Calculated properties

With Meep, on r2SCAN with the gap of HSE06, we obtain for rock-salt ZnS a metalens zone efficiency at 633 nm of 77.9 %. Calculations on NaAg6Al6 [Immm, no. 71] with r²SCAN yield a shear modulus G of 31 GPa and a modulus of elasticity of 83 GPa. Calculations on MgZn2P2 [P-3m1, no. 164] with HSE yield a calculated Eg of 1.3 eV. With r²SCAN, we obtain for Hf2ZnAl3 [R-3m, no. 166] a volume per atom of 17 A^3/atom. Calculations on double perovskite Ca2MnReO6 with r2SCAN+U (remark: the magnetic order is undecided) yield a largest atom-resolved magnetic moment of 4.10 μ_B, a magnetic polarization J of 0.39 T, a magnitude of the spin polarization at the Fermi level of 100 % and an energy of the lowest non-ferromagnetic order relative to the ferromagnetic state of -48 meV per magnetic atom. Experiment gives Ca2MnReO6 (P21/c) an ordered moment of 4.35 μB (monoclinic double perovskite, for Mn, 2 K, neutron powder diffraction). Calculations on ordered GaSb0.75P0.25 [P-43m, no. 215] with r2SCAN+rVV10 yield a density ρ of 5.36 g/cc, a signed distance to the hull of all other phases (positive above) of 51 meV/atom and an atomization energy per atom of 3.24 eV/atom. Calculations on the (101) surface plane of BaBiO(BO3) [Pnma, no. 62] with r²SCAN yield a γ_surf of 0.3 J/m^2. Calculations on Cs2SiAs2 [Ibam] with r²SCAN yield a magnetic moment per atom of 0.0 Bohr magnetons per atom.